{"formula": "β-NaS", "xc": "r²SCAN", "unit-cell edge length a [Å]": 4.443, "length of lattice vector c [Å]": 10.18, "density ρ [g cm⁻³]": 2.101, "nearest-neighbor distance averaged over all atoms [Å]": 2.510, "shortest center-to-vertex distance in the S coordination polyhedron [Å]": 2.152, "maximum distance from S to its first-shell neighbors [Å]": 2.152, "experimental value": "a = 4.494, c = 10.228 Å (X-ray rotation and powder photographs), density = 2.05 g/cm³ (β, Li2O2 type)"}
{"formula": "TaNbC2", "sg": "R-3m", "case": "-1.5% uniaxial strain along [1-100]", "xc": "r²SCAN", "near-Fermi-level density of states (DOS, window half-width ≈ 0.2 eV) [states/eV per atom]": 0.318, "mean Fermi speed [10⁵ m/s]": 7.892}
{"formula": "monoclinic PbCdSe2", "sg": "Cm", "xc": "r²SCAN+rVV10", "calculated lowest direct band-gap energy E_dir [eV]": 1.302}
{"formula": "Cs2LiBiCl6", "sg": "Fm-3m", "case": "at 4 GPa", "xc": "PBE", "calculated band-gap energy [eV]": 3.60}